Computed values

We ran DFT (PBE) on inverse Heusler Ti₂CoSi (+2% biaxial strain parallel to (001)) and found that its maximum atom-resolved spin moment is 1.152 Bohr magnetons, its E_strain is 6.520 meV per atom and its average in-plane stress (tensile positive) is 4.468 GPa. Measurements on Ni (Fm-3m) find an ordered moment of 0.6 μB (for Ni, reduced to saturation at 0 K). We ran DFT-LDA on fcc Ni (alternating spin-up and spin-down (111) planes) and found that its maximum atom-resolved spin moment is 0.119 Bohr magnetons and its relative energy E_rel (FM-initialized state taken as zero) is 49.97 meV per Ni atom. When the sodium manganese oxide Na₆Mn₇O₁₄ in R3̄, rhombohedral is calculated with r2SCAN meta-GGA, the maximum atom-resolved spin moment is 3.780 Bohr magnetons. We ran DFT (PBEsol) on Sr₂MnO₃Cl in P4/nmm, tetragonal (alternating spin-up and spin-down (100) planes) and found that its maximum atom-resolved spin moment is 3.486 Bohr magnetons and its energy referenced to the solution from a ferromagnetic initial guess is 12.86 meV per Mn atom.